| compound | space group | system | lab value | theory | remark | result |
|---|---|---|---|---|---|---|
| fluorite-type PtGa2 | Fm-3m | neutral Pt interstitial, 24-atom cell | - | PW91 | - | mean density of states in a window of roughly ±0.4 eV centred on E$_F$ 0.394 states/eV per atom |
| MgCd$_4$STe$_4$ | No. 8 | neutral missing cadmium atom (site 1 of 4), relative to the pure elements, supercell of 30 atoms | - | PBE+D3(BJ) | doubtful: it includes the strain energy of another functional's geometry | E$_{form}$ 2.98 eV |
| VMn$_7$N$_2$ | No. 123 | - | - | r2SCAN | doubtful | mean density of states in a window of roughly ±0.4 eV centred on E$_F$ 0.822 states/eV per atom; spin polarisation near the Fermi level 13.78 %; largest on-site spin moment 3.253 μ_B |
| ZrTiNb$_2$B$_8$ | No. 65 | - | - | revTPSS | doubtful: it includes the strain energy of another functional's geometry | heat of formation -0.95 eV atom⁻¹ |
| La$_2$B$_4$O$_8$BrCl | No. 1 | - | - | PBEsol | doubtful | direction-averaged hole mass m$_h$ (harmonic mean) 2.130 m_e |
| CdHgSTe | No. 156 | - | - | PBEsol | - | bulk modulus B$_0$ 49 GPa |
| zincblende aluminium phosphide | - | selenium-for-phosphorus substitution, 1 in every 16 substituted | - | LDA | doubtful | total magnetization of the cell 0.000 μ_B; largest on-site spin moment 0.000 μ_B |
| Hf$_2$TeSe$_3$ | No. 164 | sheet, 2L | - | PBE+D3(BJ) | - | workfunction 4.99 eV |
| Na$_3$PN$_2$O$_6$ | No. 44 | (010)-oriented surface, 10.5 Å thick film | - | HSE06@PBE | - | calculated direct band gap 4.217 eV |
| Ba$_2$ZrSnO$_6$ | No. 123 | neutral native tin interstitial, 30-atom simulation cell | undoped BaZr0.5Sn0.5O3 (alloy, Pm-3m): band gap = 4.2 eV (UV-vis diffuse reflectance at room temperature) | rev-vdW-DF2 | - | calculated largest gap near E$_F$ 2.047 eV; calculated HOMO-LUMO energy gap ΔE$_{HL}$ 0.254 eV |
| K$_3$RbH$_4$ | No. 221 | - | - | PBEsol | - | ρ 1.857 g/cc; avg. NN distance r$_{NN}$ 2.849 angstrom; length of lattice vector a 5.697 angstrom; average distance from Rb to its 6 nearest neighbors 2.849 angstrom; average distance from K to its 6 nearest neighbors 2.849 angstrom |
| AgCuIn$_4$ | - | (100) film, ~10 Å thick, outermost In replaced by Sn | - | WC | - | workfunction 4.30 eV |
| Ti$_3$WAl$_8$ | No. 38 | zirconium-for-titanium substitution (site 2 of 3), 1 in every 9 substituted | - | r2SCAN | - | substitutional energy -0.07 eV |
| Ti$_2$N$_2$ClBr | No. 25 | sheet, 1-layer-thick film | - | PBE+D3(BJ) | - | energy of cleavage 0.28 J m-2 |
| GaNbS2Se2 | Pm | neutral Ga vacancy, 24-atom cell | - | optB88-vdW | - | calculated HOMO-LUMO energy gap ΔE$_{HL}$ 0.033 eV |
| Ga$_3$Te$_4$ | No. 141 | tin-for-gallium substitution (6-fold site), 1 in every 12 substituted | - | LDA | - | mean density of states in a window of roughly ±0.4 eV centred on E$_F$ 0.323 states/eV per atom |